Calculated properties

Task: estimate the EV93 result for Pb8Se5STe2 (F222) (remark: doubtful).
Answer: mean electron effective mass 0.18 m_e

Task: estimate the PBEsol result for the (100) surface of Zn5SeTe4 (I-4m2) (4.2 Å film).
Answer: surface energy 0.29 J/m2

Task: estimate the HSE06 result for AgAlS2O8 (C2/m).
Answer: calculated band gap 5.52 eV

Task: estimate the MACE-MPA-0 (machine-learned potential) result for Co at the Ag position in AgCu2PS4 (Pmn2_1) (sublattice concentration 1/4).
Answer: substitution energy 0.70 eV

Q: What does HSE06 give for the (100) surface of Sr2HfS4 (Pbam) (18.2 Å film)?
A: The calculated band gap is 2.45 eV.

Task: estimate the PBEsol result for Na at the Ca position in Ca2PdAl3 (P6_3/mmc) (sublattice concentration 1/12).
Answer: substitution energy 0.98 eV

Q: What does HSE06 give for the MgTi4N5 (001) surface (Immm) (14.9 Å thick)?
A: The calculated band gap is 0.00 eV.

Task: estimate the LDA result for strontium tungsten oxide (SrWO4) (P2/c).
Answer: calculated band gap 3.07 eV

Task: estimate the MACE-MPA-0 (machine-learned potential) result for Be4ZnCd3S2Te6 (Fmm2).
Answer: volume 26.0 Å³/atom

Task: estimate the HSE06+D3(BJ) result for Ir at the Se position in β-indium(II) selenide (sublattice concentration 1/16) (remark: doubtful: it includes the strain energy of another functional's geometry).
Answer: substitution energy 4.28 eV

Q: What does HSE06+D3 give for In3GaSe3S (Pmc2_1)?
A: The calculated band gap is 1.46 eV.

Task: estimate the PBEsol result for a neutral Hf vacancy (next to 6 C) in Hf6ZrC3N4 (C2/m) (42-atom cell, from the pure elements).
Answer: formation energy 8.90 eV

Task: estimate the PBEsol result for HfTiZr4Ga4 (P4/m).
Answer: calculated band gap 0.00 eV

Task: estimate the HISS+SOC result for the FrCdI3 (110) surface (C2/m) (17.4 Å thick).
Answer: calculated band gap 4.01 eV

Q: What does r²SCAN give for FeCo6Ga3 (P2_1/m)?
A: The net magnetic moment is 1.12 μB/atom.

Task: estimate the HSE06 result for tellurium(VI) oxide (TeO3) (R-3c).
Answer: calculated widest gap near the Fermi level 2.933 eV and calculated gap between filled and empty levels 2.933 eV
In the lab, it shows an optical gap of 3.1 eV (at an unstated temperature, by diffuse reflectance).